DFT results

HSE06+D3(BJ) predicts that ordered Ti2Sn0.5Ge0.5AsTe2 (space group #121) (at 3 GPa) has a calculated electronic band gap of 0.00 eV.
MS0 gives VMo3 intermetallic (space group #225) a cell volume per atom of 15.0 A^3/atom.
PET-MAD-S 1.6 (machine-learned potential) gives Cs2AgF3 (cesium silver fluoride) (space group #71) a lowest Γ-point phonon frequency excluding acoustic modes (imaginary reported as negative) of -103.0 cm⁻¹.
MACE-MPA-0 (machine-learned potential) predicts that ordered K0.5Rb0.5TlO (space group #8) has an isotropic shear modulus μ (Hill approximation) of 11.39 GPa, an aggregate Young's modulus Y (VRH) of 28.86 GPa, a Poisson's ratio from the Hill-averaged bulk and shear moduli of 0.266, a longitudinal sound speed in the polycrystalline material of 2.424 km s⁻¹, a polycrystalline shear wave velocity of 1.368 km s⁻¹ and an elastic-constant Debye temperature TD of 153.5 K.
HSE06+BSE predicts that chalcopyrite-type CuPN2 has a n(589 nm) with excitonic effects of 2.441.
PBEsol predicts that Ge3Si6C (space group Cm) (-1.5% uniaxial strain along [001]) has a lowest Γ-point phonon frequency excluding acoustic modes (imaginary reported as negative) of 91.29 cm⁻¹.
PBEsol predicts that ordered AlP0.4As0.6 (space group #44) has an ε(0) of 11.1.
PBEsol gives Sr3La2O5Te (space group #123) an elastic modulus C44 of 9.07 GPa and a median optical transition energy of 5.441 eV.
PET-OMAD-S (machine-learned potential) predicts that TiIr3 intermetallic (space group #166) has an isotropic shear modulus μ (Hill approximation) of 182.4 GPa, an aggregate Young's modulus Y (VRH) of 453.9 GPa, an elastic modulus C11 of 467.8 GPa, an elastic modulus C12 of 209.2 GPa, an elastic modulus C44 of 229.8 GPa and a Poisson's ratio from the Hill-averaged bulk and shear moduli of 0.244.
r2SCAN predicts that MoSi2-type Ti2Zn (space group #139) has a lowest Γ-point phonon frequency excluding acoustic modes (imaginary reported as negative) of 195.0 cm⁻¹, an ab-plane electron-phonon resistivity at 300 K of 44.58 μΩ-cm, a phonon-limited resistivity along the c axis at 300 K of 61.16 μΩ-cm, a dimensionless electron–phonon coupling λel-ph of 0.663 and an electron mean free path λ (300 K) of 2.561 nm.
SOGGA11 gives LuAlCO (space group #166) (with the lattice vectors of ScAlCO) a calculated electronic band gap of 0.56 eV.
HSE06 gives Si2SnGe (space group Cc) (-2% uniaxial strain along [001]) (remark: without LO-TO splitting) a highest optical phonon frequency at Γ of 505 cm⁻¹.
rVV10 predicts that Ta3PdZn2 intermetallic (space group #123) has a N(E) within ~0.2 eV of EF of 0.616 states/eV per atom.
PBEsol gives SrIn2Ag3 intermetallic (space group #191) a ΔEf of -0.25 eV atom⁻¹.
r2SCAN predicts that BaScLiSSe2 (space group #63) (+2% biaxial strain parallel to (100)) has a calculated minimum vertical band gap of 1.917 eV.
r2SCAN predicts that SrCaPt2Zn intermetallic (space group #44) has a cell volume per atom of 22.1 A^3/atom.
PBEsol gives TiV6Ga intermetallic (space group #38) (with the lattice vectors of TiNb6Ga) a N(E) within ~0.2 eV of EF of 1.530 states/eV per atom.
r2SCAN+D3(BJ) predicts that ordered Ta0.5Nb1.5Se (space group #99) has a calculated density of 9.126 g cm⁻³, an average nearest-neighbor distance of 2.710 angstrom, an avg. distance from Ta to its 13 NNs of 3.008 angstrom and an avg. distance from Nb to its 13 NNs of 2.998 angstrom.
LDA gives BaLaPd2Sb2 (barium lanthanum palladium antimonide) (space group #164) a N(E) within ~0.2 eV of EF of 0.444 states/eV per atom.
r2SCAN gives KSnH (potassium tin hydride) (space group #40) a ΔEf of -0.25 eV atom⁻¹.
r2SCAN predicts that Al6PAs5 (space group #115) (at 2 GPa) has a cell volume per atom of 21.9 A^3/atom.
r2SCAN predicts that Ti3Cu4 intermetallic (space group #139) (-1% biaxial strain parallel to (001)) has a cell volume per atom of 13.6 A^3/atom. As measured, unstrained Ti3Cu4 (I4/mmm) has a volume of 13.86 Å³/atom (diffraction).
PBEsol predicts that OsSi4As4 (space group P1) (on the lattice of OsSi4P4) (remark: without LO-TO splitting) has a highest optical phonon frequency at Γ of 518 cm⁻¹.
HSE06 gives Sc4Au6CuAg intermetallic (space group #107) a N(E) within ~0.4 eV of EF of 0.278 states/eV per atom.